First-principles data

Q: What does DFT (PBEsol) give for orthorhombic FePtNi2B2 in Fmm2?
A: The net magnetic moment μ is 0.30 μB per atom.

Task: estimate the MS2 result for V5Fe in P4/mmm (on the lattice of Ta5Fe) (remark: doubtful).
Answer: net magnetic moment μ 0.42 μB per atom

Q: What does DFT (r2SCAN) give for orthorhombic Fe3PtMn2 in Cmmm (on the lattice of Fe3PtPd2)?
A: The net magnetic moment μ is 2.81 μB per atom.

Q: What does N12 give for Fe5Si in C2/m?
A: The net magnetic moment μ is 1.58 μB per atom.

Q: What does hybrid DFT (HSE06) give for MnGeF6 in P-1?
A: The net magnetic moment μ is 0.00 μB per atom.

Task: estimate the r2SCAN+SOC result for tetragonal Sr2CoAuO in P4/mmm.
Answer: net magnetic moment μ 0.20 μB per atom

Task: estimate the r2SCAN+rVV10 result for cubic Ca2ZrFeO6 in Fm-3m (on the lattice of Ba2ZrFeO6).
Answer: net magnetic moment μ 0.40 μB per atom

Q: What does hybrid DFT (HSE06) give for orthorhombic Hf2RuTiO8 in Cmmm (on the lattice of Hf2ZrTiO8)?
A: The net magnetic moment μ is 0.17 μB per atom.

Q: What does DFT (r2SCAN) give for cubic VFe3 in Pm-3m (remark: doubtful)?
A: The net magnetic moment μ is 1.19 μB per atom.

Q: What does AM05 give for hexagonal CeCuGe in P6_3/mmc (+1.6% biaxial strain in the (0001) plane, other dimensions held)?
A: The net magnetic moment μ is 0.31 μB per atom.
Experimentally, unstrained CeCuGe (P63/mmc) has a saturation moment per atom of 0.4 μB (powder, 4.2 K, magnetization to 35 T extrapolated to zero field).

Q: What does hybrid DFT (HSE06) give for trigonal Ti2CrN in P-3m1?
A: The net magnetic moment μ is 0.00 μB per atom.

Task: estimate the WC result for orthorhombic Pt2Rh3Au4 in Fmm2.
Answer: net magnetic moment μ 0.22 μB per atom

Task: estimate the LDA (VWN) result for 2H-vanadium disulfide.
Answer: net magnetic moment μ 0.10 μB per atom

Q: What does DFT-LDA give for VPbO2 in R-3m (+2% uniaxial strain along [11-20], other dimensions held)?
A: The net magnetic moment μ is 0.45 μB per atom.

Task: estimate the r2SCAN+D3(BJ) result for trigonal ZrNb2ReS8 in P3m1 (remark: doubtful: two programs disagree under rVV10).
Answer: net magnetic moment μ 0.15 μB per atom

Q: What does r2SCAN+rVV10 give for rhombohedral manganese hexafluorotitanate in R-3?
A: The net magnetic moment μ is 0.62 μB per atom.

Q: What does HSEsol give for Mn3SnN antiperovskite?
A: The net magnetic moment μ is 2.71 μB per atom.
Measurements on it find a saturation moment per atom of 0.396 μB (perovskite, ferromagnetic, per Mn atom).

Q: What does DFT (r2SCAN) give for tetragonal FeRh2Sn in I4/mmm (remark: not the ground state)?
A: The net magnetic moment μ is 0.00 μB per atom.
Experiment gives it a saturation moment per atom of 0.925 μB (tetragonally distorted Heusler, 4.2 K).

Q: What does DFT (r2SCAN) give for hexagonal iron germanide?
A: The net magnetic moment μ is 1.10 μB per atom.
In the lab, FeGe (P213) shows a net moment of 0.5 μB/atom (on a bulk sample).

Task: estimate the vdW-DF-C09 result for MgMn2Se2Te in Imm2 (remark: not the ground state).
Answer: net magnetic moment μ 1.67 μB per atom

Q: What does DFT (PBEsol) give for tetragonal Fe2CoPd2Ni in P4mm?
A: The net magnetic moment μ is 1.47 μB per atom.

Q: What does HSE12s give for wolframite-type nickel molybdate (+2% biaxial strain in the (010) plane) (remark: not the ground state)?
A: The net magnetic moment μ is 0.33 μB per atom.

Q: What does DFT (PBEsol) give for YNi3Zn2 in P6/mmm (on the lattice of YNi3Cu2)?
A: The net magnetic moment μ is 0.00 μB per atom.

Q: What does hybrid DFT (HSE06) give for orthorhombic VPSe in Immm (on the lattice of NbPSe)?
A: The net magnetic moment μ is 0.36 μB per atom.